Computed values

NaRbHI in #99, tellurium incorporated on the iodine sublattice, 12.5% Te by HSE06 hybrid DFT => calculated widest gap in the density of states around EF 3.162 eV, calculated highest occupied to lowest unoccupied eigenvalue gap 0.966 eV, net spin magnetic moment per cell 1 Bohr magnetons, highest spin moment of any atom 0.436 Bohr magnetons
ordered Sb2S1.5Te1.5 in #11 by r2SCAN meta-GGA => hole effective mass (harmonic mean over directions) 0.541 m_e
Ta2AsP in Imm2, (010) surface, 8.4 Å film by DFT-LDA => work function 4.94 eV
Sc2YLaO6 in #8, (010) surface, 5.2 Å film by HSE06 hybrid DFT => calculated bandgap 3.85 eV
boron nitride in #187, two-dimensional structure, 3 layers by DFT-LDA => ionization potential 6.03 eV
Zr3Ge3N8 in #146, neutral vacancy on the nitrogen sublattice (next to 1 Ge and 2 Zr), 28-atom cell, from the pure elements by DFT-LDA (remark: doubtful: it includes the strain energy of another functional's geometry) => formation energy E_f 3.26 eV
Mg2Sb3 in #164, (11-20) surface, 7.2 Å film by PBE+D3(BJ) (remark: doubtful: it includes the strain energy of another functional's geometry) => surface energy γ 0.67 J/m^2
CoAgCuIn in P3m1 by GGA-PBE => net spin moment 0.38 μB/atom
ThCr2Si2-type Pd2BaAs2 in #139 by LDA+SOC => average DOS within approximately ±0.2 eV of the Fermi level 0.437 states/eV per atom
SrAuSi3 in I4mm, under +0.75% of biaxial strain in the (001) plane (on the ordered crystal's own axes) by GGA-PBEsol => average DOS within approximately ±0.4 eV of the Fermi level 0.275 states/eV per atom
zincblende cadmium(II) telluride, (110) surface, 4.6 Å film by vdW-DF => ionization potential 5.30 eV; vs measured: ionisation energy = 5.78 eV ((110) face)
Si2CGe in #160, boron incorporated on the carbon sublattice, 1 in 7 by RPBE => average DOS within approximately ±0.4 eV of the Fermi level 0.193 states/eV per atom
rocksalt scandium(III) nitride, (110) surface, 16.0 Å film by GGA-PBE => EA 3.22 eV
SnRbCsBr2I4 in #8 by HSEsol (remark: doubtful: it includes the strain energy of another functional's geometry) => energy relative to the composition-weighted average of Cs2SnBr2I4 and Rb2SnBr2I4 in their Imm2 forms -4.262 meV atom⁻¹
HfWN2 in P-6m2 by GGA-PBE => bulk modulus 300 GPa
Sc3Y2N5 in #71, (010) surface, 7.0 Å film by GGA-PBE => surface energy γ 1.05 J/m^2
LiK2As in #63 by GGA-PBE => ΔEf -0.47 eV per atom
Zn3CdMgSe5 in #160, (11-20) surface, 4.1 Å film by GGA-PBEsol => EA 3.49 eV
ordered Ga0.8Al0.2Sb in #44, (100) surface, 6.5 Å film by r2SCAN meta-GGA => surface energy γ 0.61 J/m^2
ordered Mg0.5Zn0.5Cl2 in #10, neutral vacancy on the zinc sublattice, 24-atom cell by PBE+D3(BJ) => net spin magnetic moment per cell 2 Bohr magnetons, highest spin moment of any atom 0.164 Bohr magnetons
lithium niobite (LiNbO2), under +1% of biaxial strain in the (0001) plane by GGA-PBE => calculated widest gap in the density of states around EF 1.570 eV, calculated highest occupied to lowest unoccupied eigenvalue gap 1.570 eV
Ni3Pt3Sb2 in #115, neutral vacancy on the platinum sublattice (next to 6 Ni, 2 Pt and 4 Sb), 32-atom cell, from the pure elements by GGA-PBE (remark: doubtful: it includes the strain energy of another functional's geometry) => formation energy E_f 0.18 eV
magnesium ditantalate in #38 by GGA-PBEsol (remark: doubtful) => mean Ta NN distance 1.768 angstrom
In3Ni2 in #164, (0001) surface, 15.8 Å film by GGA-PBEsol => surface energy γ 1.26 J/m^2
NiPtCo in #10, (001) surface, 19.2 Å film by vdW-DF-cx (remark: doubtful: it includes the strain energy of another functional's geometry) => surface energy γ 2.16 J/m^2
GaBPAs in #160, neutral gallium-on-arsenic antisite defect, 28-atom cell, from the pure elements by GGA-PBEsol => formation energy E_f 0.95 eV
wurtzite cadmium(II) selenide, (11-20) surface, 4.3 Å film by GGA-PBEsol => surface energy γ 0.28 J/m^2
SnC in P3m1, (11-20) surface, 7.1 Å film by DFT-LDA (remark: doubtful: it includes the strain energy of another functional's geometry) => surface energy γ 1.18 J/m^2
WSeS in P-6m2, Mo substituting for W (next to 6 Se), 1 in 12 by GGA-PBEsol (remark: doubtful: it includes the strain energy of another functional's geometry) => substitutional energy -0.42 eV
AgCsO in #139, neutral vacancy on the oxygen sublattice, 36-atom cell by r2SCAN meta-GGA => calculated widest gap in the density of states around EF 1.571 eV, calculated highest occupied to lowest unoccupied eigenvalue gap 1.571 eV
TlGaSeTe in R3m, sheet, 2 layers by DFT-LDA => average DOS within approximately ±0.2 eV of the Fermi level 0.090 states/eV per atom
In2BAlN4 in #82, (100) surface, 11.4 Å film by r2SCAN meta-GGA => surface energy γ 2.51 J/m^2